BaFe12O19 (P63/mmc) by PBEsol => energy of formation -1.42 eV per atom
orthorhombic BaI2 (Pnma) by PBEsol => energy of formation -1.82 eV per atom [expt.: formation enthalpy = -605.5 kJ/mol (298.15 K, solution calorimetry)]
ThSi2-type BaGe2 (I41/amd, #141) by r²SCAN+rVV10 => lattice constant a 4.761 Å, lattice constant c 14.657 Å [expt.: a = 4.755, c = 14.731 Å (diffraction)]
Na2Ga2GeS6 (Fdd2, #43), r2SCAN-optimized structure by G0W0 from r²SCAN => calculated band gap 4.54 eV [expt.: band gap = 3.1 eV]
γ-Ge3N4 by vdW-DF3-opt2 => volume 10.1 Å³ per atom
potassium silver indium selenide K2AgIn3Se6 (C2/c, #15) by B3LYP => energy of formation -0.94 eV per atom
spinel CdCr2O4 (Fd-3m, #227), structure optimized with r2SCAN+U by r²SCAN+U with independent particles and r²SCAN+U's gap, at 589 nm => refractive index 2.37, birefringence 0.000
scheelite-type ZrGeO4 by MS2 => energy of formation -2.69 eV per atom
elpasolite Cs2AgBiBr6 by r2SCAN => elastic constant C33 41.3 GPa
rock-salt YbSe (Fm-3m) by HSE06+D3 => calculated least direct gap 1.21 eV
delafossite AgInO2 (R-3m, #166) by LAK => lattice constant a 3.332 Å, lattice constant c 19.183 Å [expt.: a = 3.276, c = 18.875 Å (3-layer polytype, powder X-ray diffraction)]
chalcopyrite CuGaSe2, r2SCAN-optimized structure by HSE06 => calculated least direct gap 1.35 eV [expt.: band gap = 1.7 eV (experimental value quoted from Samanta)]
chromium silicide Cr5Si3 (I4/mcm, #140) by PBEsol => lattice constant a 8.984 Å, lattice constant c 4.530 Å [expt.: a = 9.17, c = 4.636 Å (tetragonal, X-ray diffraction)]
chromite (FeCr2O4) by r²SCAN+D4 => energy of formation -2.21 eV per atom [expt.: formation enthalpy = -1461.5 kJ/mol (298 K)]
orthorhombic I by PBE+D3 => longitudinal speed of sound 2.28 km/s, transverse speed of sound 1.37 km/s, Debye temperature 117 K [expt.: Debye temperature = 106 K (calorimetric, fitted to heat capacity curve)]
Li2WO4-I by BEEF-vdW, with its ensemble's spread => energy of formation -2.35 eV per atom [expt.: formation enthalpy = -1604 kJ/mol (trigonal)]
NH6AsO4 (I-42d) by r2SCAN => energy of formation -0.93 eV per atom [expt.: formation enthalpy = -1059.8 kJ/mol (single crystal, 298.15 K)]
Gd(NO3)(OH)2 (P21, #4) by LDA => calculated least direct gap 3.39 eV
scheelite-type NaIO4 by r²SCAN+rVV10 => static permittivity 8.1 [expt.: static permittivity = 6.3 (scheelite structure, polycrystal, 298 K)]
LiYF4 (I41/a) by HSE06 => calculated least direct gap 10.27 eV [expt.: band gap = 10.3 eV (scheelite, single crystal)]
barium hydride BaH2 (Pnma, #62) by rev-vdW-DF2 => volume 18.1 Å³ per atom [expt.: volume = 18.54 Å³/atom (diffraction)]
rock-salt LaS by PBEsol => TO phonon at Γ 268 cm⁻¹
rock-salt KBr (Fm-3m) by PBE+D3 => isotropic shear modulus 8.36 GPa, isotropic Young's modulus 21.4 GPa, isotropic Poisson's ratio 0.278, elastic constant C11 40.0 GPa, elastic constant C12 4.1 GPa, elastic constant C13 4.1 GPa [expt.: shear modulus = 7.2 GPa (rocksalt), Young's modulus = 26.9 GPa (cubic, single crystal), Poisson's ratio = 0.3 (rocksalt), C11 = 34.6 GPa (rock-salt, single crystal, 293 K), C12 = 5.6 GPa (single crystal, extrapolated to 0 K)]
cubic Rb2TeI6 by HSE06 => calculated band gap 1.99 eV [expt.: Rb2TeI6 (P4/mnc): optical gap = 1.43 eV (optical)]